DFT results

Ni₂BaB₂O₆ [#140] by PBE+U => largest local spin magnetic moment μ_spin 1.760 μ_B
Ba3FeNb2O9 [C2/m] by PBE+U => largest local spin magnetic moment μ_spin 3.750 μ_B
Pd₃Cr₂C [#212] by PBE => largest local spin magnetic moment μ_spin 3.150 μ_B
β-H₂NiO₂, at 0.5 GPa by r²SCAN+rVV10 => largest local spin magnetic moment μ_spin 1.686 μ_B [experiment: H2NiO2 (beta, brucite type, P-3m1) at ambient pressure: ordered moment 2 μB (powder, for Ni, neutron diffraction)]
spinel Cr₂CdS₄ [#227], spins alternating (001) planes by PBE => largest local spin magnetic moment μ_spin 2.976 μ_B [experiment: Cr2CdS4 (normal cubic spinel, Fd-3m): ordered moment 3 μB (single crystal, for Cr, 2 K, SQUID magnetometry)]
V₂FeMgO₆ [#1] by r²SCAN => largest local spin magnetic moment μ_spin 3.990 μ_B
CuBaF₄ [#36], +3% biaxial strain in the (001) plane by PBE+D3(BJ) => largest local spin magnetic moment μ_spin 0.826 μ_B
Fe₂CdB₂O₇ [#167] by r²SCAN => largest local spin magnetic moment μ_spin 3.990 μ_B
Mn₆Ca₂P₅ [#139] by PBE => largest local spin magnetic moment μ_spin 1.910 μ_B
MnCo₄SbO₈ [#12] by PBE+U => largest local spin magnetic moment μ_spin 3.900 μ_B
CdVGeO5 [C2/c] by PBE+U => largest local spin magnetic moment μ_spin 1.030 μ_B
VBiPb₂O₆ [#123], at 12 GPa by HSE06 (remark: not the ground state) => largest local spin magnetic moment μ_spin 0.791 μ_B
MnSbSe₂I [#12], +4.5% biaxial strain in the (001) plane by PBE => largest local spin magnetic moment μ_spin 4.334 μ_B, strain-induced change in total energy 18.65 meV per atom, avg. in-plane stress (+ = tension) 2.210 GPa
MnBa₂O₃ [#15] by r²SCAN => largest local spin magnetic moment μ_spin 4.260 μ_B
LaScCr2O6 [R3], at 5 GPa by PBE => largest local spin magnetic moment μ_spin 2.216 μ_B
SrCrBO4 [Ccc2] by r²SCAN => largest local spin magnetic moment μ_spin 2.910 μ_B
AlFeBi₂O₆ [#146], +2% biaxial strain in the (0001) plane by LAK (remark: not the ground state) => largest local spin magnetic moment μ_spin 4.130 μ_B
Co₂MgK₃F₉ [#123] by r²SCAN => largest local spin magnetic moment μ_spin 2.770 μ_B
Al₄CuMgO₈ [#216], +2% uniaxial strain along [001], other dimensions held by PBEsol => largest local spin magnetic moment μ_spin 0.606 μ_B, strain-induced change in total energy 2.591 meV per atom, axial stress under uniaxial loading (tensile positive) 4.908 GPa
Co₂K₃F₉ [#194] by r²SCAN => largest local spin magnetic moment μ_spin 3.190 μ_B
Rb4MnO4 [P-1] by PBE+U => largest local spin magnetic moment μ_spin 2.960 μ_B
V₂TiNbO₈ [#44] by HSE06 => largest local spin magnetic moment μ_spin 1.306 μ_B
lepidocrocite (HFeO₂) [#63], at 2.5 GPa by LAK (remark: not the ground state) => largest local spin magnetic moment μ_spin 4.204 μ_B [experiment: HFeO2 (Pnma): ordered moment 3.64 μB (for Fe, at 65 K, by neutron diffraction, on a powder)]
CrCsP₂Se₇ [#5] by SCAN => largest local spin magnetic moment μ_spin 2.971 μ_B